r²SCAN+rVV10 gives LuVBi2 (I4/mmm) a maximum atomic magnetic moment μ_max of 1.90 μB, a spontaneous magnetization of 0.00 T, a magnitude of the spin polarization at the Fermi level of 0.00 % and an energy of the lowest non-ferromagnetic order relative to the ferromagnetic state of -169 meV per magnetic atom.

HSE06 hybrid DFT gives Cu2MnCl4 (I-42m) (remark: the magnetic order is undecided) a maximum atomic magnetic moment μ_max of 4.36 μB, a spontaneous magnetization of 0.35 T and an energy of the lowest non-ferromagnetic order relative to the ferromagnetic state of 0.0 meV per magnetic atom.

r2SCAN meta-GGA gives MnCoIr2 (C2/m) a maximum atomic magnetic moment μ_max of 3.59 μB, a spontaneous magnetization of 0.79 T, a magnitude of the spin polarization at the Fermi level of 13 % and an energy of the lowest non-ferromagnetic order relative to the ferromagnetic state of -107 meV per magnetic atom.

r²SCAN+rVV10 gives NiCo3S4 (R3m) a maximum atomic magnetic moment μ_max of 1.92 μB, a spontaneous magnetization of 0.00 T, a magnitude of the spin polarization at the Fermi level of 0.00 % and an energy of the lowest non-ferromagnetic order relative to the ferromagnetic state of -110 meV per magnetic atom.

r²SCAN+U gives Mn2MoO6 (C2/c) a maximum atomic magnetic moment μ_max of 4.16 μB, a spontaneous magnetization of 0.85 T and an energy of the lowest non-ferromagnetic order relative to the ferromagnetic state of 5 meV per magnetic atom.

As measured, Mn2SiO4 (orthorhombic, Pnma) has an ordered moment of 5 μB (for Mn, 4.2 K). r2SCAN meta-GGA gives Mn2SiO4 (I-42d) a maximum atomic magnetic moment μ_max of 4.01 μB, a spontaneous magnetization of 0.00 T and an energy of the lowest non-ferromagnetic order relative to the ferromagnetic state of -81 meV per magnetic atom.

In the lab, FePd (P4/mmm) shows an ordered moment of 3.01 μB (for Fe, extrapolated from room temperature to 0 K, by neutron diffraction). In the lab, FePd (L1_0, P4/mmm) shows a saturation magnetisation of 1.382 T (298 K). r2SCAN meta-GGA predicts that L10 FePd has a maximum atomic magnetic moment μ_max of 3.26 μB, a spontaneous magnetization of 1.49 T, a magnitude of the spin polarization at the Fermi level of 59 % and an energy of the lowest non-ferromagnetic order relative to the ferromagnetic state of 88 meV per magnetic atom.

HSE06 hybrid DFT gives BeMnAl2O6 (P21/c) a maximum atomic magnetic moment μ_max of 2.51 μB, a spontaneous magnetization of 0.00 T and an energy of the lowest non-ferromagnetic order relative to the ferromagnetic state of -12 meV per magnetic atom.

r²SCAN+rVV10 gives RuSF2 (P21/c) (remark: the magnetic order is undecided) a maximum atomic magnetic moment μ_max of 1.10 μB, a spontaneous magnetization of 0.00 T, a magnitude of the spin polarization at the Fermi level of 0.00 % and an energy of the lowest non-ferromagnetic order relative to the ferromagnetic state of -4.7 meV per magnetic atom.

r2SCAN meta-GGA predicts that BaFeTe3 (P1) has a maximum atomic magnetic moment μ_max of 2.88 μB, a spontaneous magnetization of 0.00 T, a magnitude of the spin polarization at the Fermi level of 0.00 % and an energy of the lowest non-ferromagnetic order relative to the ferromagnetic state of -12 meV per magnetic atom.

r²SCAN+rVV10 predicts that ZnNbF6 (P-1) (remark: the magnetic order is undecided) has a maximum atomic magnetic moment μ_max of 0.49 μB, a spontaneous magnetization of 0.00 T and an energy of the lowest non-ferromagnetic order relative to the ferromagnetic state of -1 meV per magnetic atom.

r2SCAN meta-GGA gives CoTi2WN5 (P-1) a maximum atomic magnetic moment μ_max of 1.94 μB, a spontaneous magnetization of 0.00 T and an energy of the lowest non-ferromagnetic order relative to the ferromagnetic state of -30 meV per magnetic atom.